- Mg2BiO4 (I41/amd), neutral Bi vacancy, 28-atom cell, from the pure elements: SevenNet-l3i5 (machine-learned potential) formation energy 6.55 eV
- Cu3AgZn2Si2S8 (P1): DFT (PBEsol) formation energy -0.56 eV/atom
- (10-10)-oriented TiIr₃ surface (P6₃/mmc), 9.5 Å film: HISS work function 4.38 eV
- Pt9Sn2Bi (P4/mmm): HSEsol density of states within about 0.4 eV of the Fermi level 0.307 states/eV per atom
- HfTi5N4O6 (Cm), Si substituting for N (site 1 of 4), 1 in 12: DFT (PBEsol) calculated widest gap near the Fermi level 0.900 eV, calculated gap between filled and empty levels 0.369 eV
- LiLa₂O₃H (Immm): BLYP+D3 calculated band gap 2.10 eV
- MnFePt₂Ni₁₂ (P4/mmm), neutral Ni vacancy (next to 2 Fe, 8 Ni and 2 Pt), 32-atom cell: SOGGA11 (remark: doubtful: the average over energy may be far from the value at the Fermi level itself, and can even change the other way) spin polarisation near the Fermi level -28.11 %
- (110)-oriented YTaN₂O surface (Pnma), 9.2 Å film: DFT (PBEsol) calculated smallest direct gap 1.919 eV; vs expt.: bulk YTaN2O (alloy, Pnma): band gap 2.1 eV (diffuse reflectance)
- Cu2ZnSiO4 (C2/m): r2SCAN meta-GGA (remark: doubtful) hole mass (harmonic mean over directions) 2.158 m_e
- RbNa₂H₃ (Immm): DFT (PBEsol) (remark: doubtful) mean electron effective mass 0.64 m_e
- beta1-Cu₃Al, Mg at the Al position, 1 in 8: r2SCAN meta-GGA lattice constant a 5.798 Å, mean distance from the doped site to its 8 nearest neighbours 2.569 Å, change in volume per atom 0.826 %
- Pd3AgCu2 (P4/mmm): rev-vdW-DF2 density of states within about 0.4 eV of the Fermi level 1.039 states/eV per atom
- CsRbH₂BrCl₃ (C2): SCAN+rVV10 hole mass (harmonic mean over directions) 1.597 m_e, energy of mixing from CsRbH2Cl4 and CsRbH2Br4 in the I422 structure -1.216 meV/atom
- InGaTe₃ (Cc): r2SCAN+SOC calculated band gap 0.87 eV
- InAl3P2As2 (Pm), neutral P interstitial, 32-atom cell, from the pure elements: DFT (PBEsol) formation energy 2.32 eV
- Hf6In2S (Fm-3m): HISS (remark: doubtful: the gap is so narrow that the bands may be inverted) hole mass (harmonic mean over directions) 0.495 m_e